First-principles data

Crystal; Space group; Case; Functional; Remark; Conduction band minimum below the vacuum level [eV]; experiment
(11-20)-oriented Ga1 In1 P1 Sb1 surface; No. 156; 6.3 Å film; LDA; -; 4.64; -
Mo1 S1 Te3 W1; No. 8; 2D sheet, 2 layers; r²SCAN+rVV10; doubtful; 4.46; -
(10-10)-oriented Se1 Sn3 Te2 surface; No. 164; 15.1 Å film; PBEsol; -; 4.16; -
(100)-oriented Ir1 Sb1 Te1 surface; No. 29; 9.6 Å film; HSE06@PBE; doubtful: the step to a band edge, which was taken from another method's bands, may not hold here; 4.55; -
(11-20)-oriented CuPt-ordered Ga2AsSb surface; No. 160; 8.3 Å film; PBEsol; -; 3.99; -
LaAgO2; P63/mmc; (11-20) surface, 5.8 Å film; PBE; -; 1.84; -
(11-20)-oriented lanthanum yttrium oxide surface; No. 156; 5.7 Å film; PBEsol; -; 1.32; -
HfZrSe4; -; sheet; PBE; -; 5.07; -
(010)-oriented As2 Ba1 Ga2 surface; No. 14; 14.8 Å film; BLYP+D3; -; 1.99; -
(001)-oriented magnesium metasilicate surface; No. 62; 7.2 Å film; PBE; -; 3.41; -
(010)-oriented Al2 As4 In3 Sb1 surface; No. 8; 4.3 Å film; HSE06+D3(BJ); -; 3.38; -
gallium(II) selenide; -; neutral missing selenium atom (VSe) in a sheet, 36-atom cell; PBEsol; -; 4.62; -
(010)-oriented Mg1 O2 Sn1 surface; No. 11; 7.0 Å film; LDA; -; 3.20; -
(010)-oriented C1 Cs1 N1 surface; No. 38; 17.2 Å film; r²SCAN+D4; -; 1.27; -
zinc-blende SiGe; F-43m; (110) surface, 5.9 Å film, hydrogen-capped; HSE06@PBE; -; 2.88; -
Hf3 Se8 Ti1; No. 12; 2D sheet, 2 layers; PBE+D3(BJ); doubtful: the cells may differ in a second way, such as a distortion that only some of them made, so their differences needn't come from the stated change; 5.23; -
(110)-oriented cubic indium(III) phosphide surface; No. 216; 4.2 Å film; PBE; -; 3.58; electron affinity = 4.4 eV ((110) face, derived from the photoelectric threshold)
(11-20)-oriented Al1 Ga1 O3 surface; No. 161; 9.8 Å film; PBEsol+D3(BJ); -; 4.83; -
(010)-oriented Al1 As5 Ga4 surface; No. 8; 6.0 Å film; r2SCAN; -; 4.88; -
AlTaN2O; Cc; (010) surface, 12.2 Å film; r2SCAN; -; 3.50; -
(010)-oriented Ag1 Al1 S1 Se1 surface; No. 9; 12.2 Å film; PBEsol; -; 4.12; -
(11-20)-oriented Al2 Ga1 In1 P4 surface; No. 160; 5.9 Å film; r2SCAN; -; 4.95; -
ilmenite NiTiO3; R-3; (0001) surface, 18.4 Å film; PBEsol; -; 6.79; -
3R-molybdenum disulphide; -; 2D sheet, 3 layers; rev-vdW-DF2; doubtful; 4.52; MoS2 (P63/mmc): electron affinity = 4 eV
(10-10)-oriented 2H-silicon carbide surface; No. 186; 16.0 Å film, hydrogen-capped; HSE06; -; 2.07; -
3R-molybdenum diselenide; -; 2D sheet, 5 layers; PBE+D3(BJ); doubtful; 4.23; -
NaLiCl2; P4/mmm; (110) surface, 10.7 Å film; HSE06; -; 1.13; -
(11-20)-oriented yttrium cobaltite surface; No. 167; 5.3 Å film; LDA; -; 5.08; -
(11-20)-oriented As1 Be1 Na1 surface; No. 194; 9.6 Å film; PBE; -; 2.94; -
(10-10)-oriented wurtzite indium(III) arsenide surface; -; 3.8 Å film; PBE; -; 3.74; InAs (F-43m): electron affinity = 4.9 eV (300 K)
(001)-oriented zinc metaphosphate surface; No. 15; 4.7 Å film; PBE; -; 5.52; -
baddeleyite-type NbNO; P21/c; (010) surface, 5.0 Å film; r2SCAN; -; 2.05; -